PtPdNi$_{5}$ (space group #44), fixed CoPdNi$_{5}$ cell
functional: GGA-PBEsol
DOS within ~0.2 eV of E$_{F}$: 1.542 states/eV per atom
spin polarization around the Fermi energy: -67.88 %
largest local spin magnetic moment μ$_{spin}$: 0.664 μB

Cu$_{4}$ZnAl (space group #12)
functional: GGA-PBEsol
remark: without LO-TO splitting
ω$_{max}$(Γ): 317 cm^-1

Al2SnTe (space group I-42d)
functional: HSE
volume per atom: 30 Å^3/atom

Ag$_{8}$CuSn$_{3}$ (space group #156)
functional: HISS
computed band gap E$_{g}$: 0.0 eV

MnCu$_{3}$Te$_{4}$ (space group #215)
functional: r²SCAN
remark: doubtful
elastic-constant Debye temperature T$_{D}$: 175.0 K

KRbCu2C4 (space group P4/mmm)
functional: HSE
computed band gap E$_{g}$: 3.0 eV

CdTeMoO6 (space group P-421m), +2% uniaxial strain along [110]
functional: rVV10
volume per atom: 15 Å^3/atom
measured: unstrained CdTeMoO6 (P-421m): volume = 14.07 Å³/atom (293 K, diffraction)

Pd$_{4}$Cu$_{2}$InGa (space group #139)
functional: OFR2
DOS within ~0.2 eV of E$_{F}$: 0.211 states/eV per atom

HfMn$_{2}$Ga$_{5}$ (space group #139), ferromagnetic order
functional: r²SCAN
volume per atom: 15 Å^3/atom

UCu2Si2 (space group P4/nmm)
functional: GGA-PBEsol
formation enthalpy: -0.2 eV per atom

LaNi (space group #63), (001) in-plane biaxial strain of +2%, no out-of-plane cell relaxation
functional: HSE
computed band gap E$_{g}$: 0.0 eV
measured: unstrained LaNi (Cmcm): band gap = 0 eV (a metal, no gap)

PF$_{3}$ (phosphorus trifluoride) (space group #40), -1.5% (100) biaxial strain
functional: PBEsol+D3
m$_{e}$*: 1.68 m₀

Ni$_{7}$Ag (space group #225)
functional: r²SCAN
computed band gap E$_{g}$: 0.0 eV

SrRuFeO$_{6}$ (space group #163)
functional: HLE16
magnetic moment per atom: 0.7 Bohr magnetons per atom

Si (silicon) (space group #139)
functional: optB88-vdW
DOS within ~0.2 eV of E$_{F}$: 0.438 states/eV per atom

FeIr$_{3}$ (space group #63)
functional: PET-OMat-S (machine-learned potential)
volume per atom: 14 Å^3/atom

Fe6Co2Pt3Ni (space group Amm2), +0.75% biaxial strain in the (100) plane
functional: GGA-PBEsol
magnetic moment per atom: 1.7 Bohr magnetons per atom

Pd$_{7}$Hg (space group #225)
functional: PET-MAD-S 1.6 (machine-learned potential)
formation enthalpy: -0.1 eV per atom

VIrCoGa (space group #216)
functional: r²SCAN
⟨v$_{F}$⟩: 1.520 10⁵ m/s
spin polarization around the Fermi energy: 90.42 %
largest local spin magnetic moment μ$_{spin}$: 1.617 μB

Mg$_{4}$ZnSSe$_{4}$ (space group #1), [001] axis strained uniaxially by -3%
functional: r²SCAN
computed lowest direct bandgap: 3.060 eV

La3In4Ge2 (space group C2/m)
functional: r2SCAN+SOC
formation enthalpy: -0.7 eV per atom

Ru$_{7}$Sn$_{3}$ (space group #12)
functional: PET-OMAD-S (machine-learned potential)
wavenumber of the lowest-lying optical phonon at the Brillouin zone centre (negative if imaginary): -90.53 cm^-1

Zr$_{4}$N$_{3}$ (space group #160)
functional: LAK
remark: doubtful: the average over energy may be far from the value at the Fermi level itself, and can even change the other way
DOS within ~0.2 eV of E$_{F}$: 0.654 states/eV per atom

Ba$_{3}$Tb$_{2}$O$_{5}$Cl$_{2}$ (space group #139), +2.4% (110) biaxial strain
functional: SevenNet-l3i5 (machine-learned potential)
E$_{strain}$: 8.644 meV atom⁻¹
average in-plane stress (tensile positive): 2.562 GPa

TaNb$_{7}$ (space group #71)
functional: PET-MAD-S 1.6 (machine-learned potential)
remark: without LO-TO splitting
ω$_{max}$(Γ): 188 cm^-1

Sr$_{2}$CaZr$_{3}$O$_{9}$ (space group #6)
functional: GGA-PBEsol
formation enthalpy: -3.4 eV per atom

PtCu (space group #5), fixed NiCu cell
functional: GGA-PBEsol
mean NN distance: 2.427 Å
average Pt-site bond length (12 nearest neighbors): 2.487 Å

ZrSn$_{3}$Se$_{8}$ (space group #164), +2.25% [11$\bar{2}$0]/[0001] shear strain
functional: HSE06+D3
computed lowest direct bandgap: 1.002 eV
E$_{strain}$: 0.276 meV atom⁻¹
tangential stress: 0.139 GPa

1T-PdSe2 (space group P-3m1), +1% uniaxial strain along [1-100]
functional: GGA-PBEsol
DOS within ~0.2 eV of E$_{F}$: 0.409 states/eV per atom
⟨v$_{F}$⟩: 5.695 10⁵ m/s
E$_{strain}$: 0.409 meV atom⁻¹
tension-positive uniaxial stress: 0.920 GPa

AgInS$_{2}$ (silver indium sulfide) (space group #156), fixed AgInSe$_{2}$ cell
functional: LDA
remark: without LO-TO splitting
ω$_{max}$(Γ): 288 cm^-1

CaAl$_{2}$ZrO$_{6}$ (space group #123), fixed SrAl$_{2}$ZrO$_{6}$ cell
functional: GGA-PBEsol
hole eff. mass (directional harmonic avg.): 0.788 m₀

ScWO4 (space group I41/a)
functional: PET-MAD-S 1.6 (machine-learned potential)
wavenumber of the lowest-lying optical phonon at the Brillouin zone centre (negative if imaginary): 40.48 cm^-1